Task: estimate the PET-OMat-S (machine-learned potential) result for the (100) surface of Nb3CN2 [C2/m] (14.1 Å film).
Answer: surface formation energy 2.62 J/m2

Q: What does DFT-LDA give for a 2D form of ordered Sb2S1.5Se1.5 [No. 10] (layer number N = 1)?
A: The directional harmonic mean hole mass ⟨1/mh*⟩⁻¹ is 0.474 m0.

Q: What does GGA-PBE give for an Al3AgLa(100) slab [No. 107] (6.6 Å thin film)?
A: The vacuum work function is 3.69 eV.

Experimentally, SnS2 (P-3m1) has a band gap of 2.27 eV (monolayer).
Task: estimate the HSE06@PBE result for a 2D form of 2H-SnS2 (3-layer slab).
Answer: calculated Eg 2.26 eV

Q: What does PET-OMat-S (machine-learned potential) give for N substituting for P in In4SbP3 [P-43m] (1 in 12)?
A: The energy of substitution is 1.41 eV.

Task: estimate the GGA-PBEsol result for Sn_Sb (site 2 of 2) in a sheet of GeSb2SeTe3 (biaxially strained in plane by +1%, doped at 1 in 8) (remark: doubtful).
Answer: vacuum work function 4.77 eV

Q: What does r2SCAN+D3(BJ) give for a 2D form of InTe [No. 160] (3-layer slab)?
A: The average electron effective mass is 0.32 m0.

Task: estimate the r2SCAN meta-GGA result for a sheet of InAlSeTe [P3m1] (2 layers).
Answer: calculated Eg 0.93 eV

Experiment gives CaB2C2 (I4/mcm) a = 5.373, c = 7.415 Å (X-ray powder diffraction).
Task: estimate the GGA-PBE result for CaB2C2 [No. 140].
Answer: unit-cell edge length a 5.365 angstrom, cell length c 7.440 angstrom, calculated density 2.659 g/cm3, ⟨dNN⟩ 1.774 angstrom and average nearest-neighbor distance around Ca (CN = 16) 2.766 angstrom

Q: What does GGA-PBEsol give for neutral Vac_Nb (site 2 of 2) in VWNb2O8 [No. 35] (periodic cell with 24 atoms) (remark: not the ground state)?
A: The D(E) averaged from about 0.4 eV below to about 0.4 eV above EF is 0.254 states/eV per atom, the spin polarisation in the vicinity of the Fermi level is 56.25 %, the net μ_spin per cell is 2.956 μB and the largest single-site spin moment (m_max) is 1.069 μB.

Task: estimate the PBE+D3 result for GaInS3 [No. 8].
Answer: directional harmonic mean hole mass ⟨1/mh*⟩⁻¹ 1.237 m0

Task: estimate the Stillinger-Weber (force field) result for CdZn4S3Te2 [R3m].
Answer: Hill-averaged shear modulus GH 35.97 GPa, Hill Young's modulus EH 95.31 GPa, elastic stiffness coefficient c11 161.7 GPa, elastic stiffness coefficient c12 76.80 GPa, elastic stiffness coefficient c13 56.85 GPa and elastic stiffness coefficient c33 125.0 GPa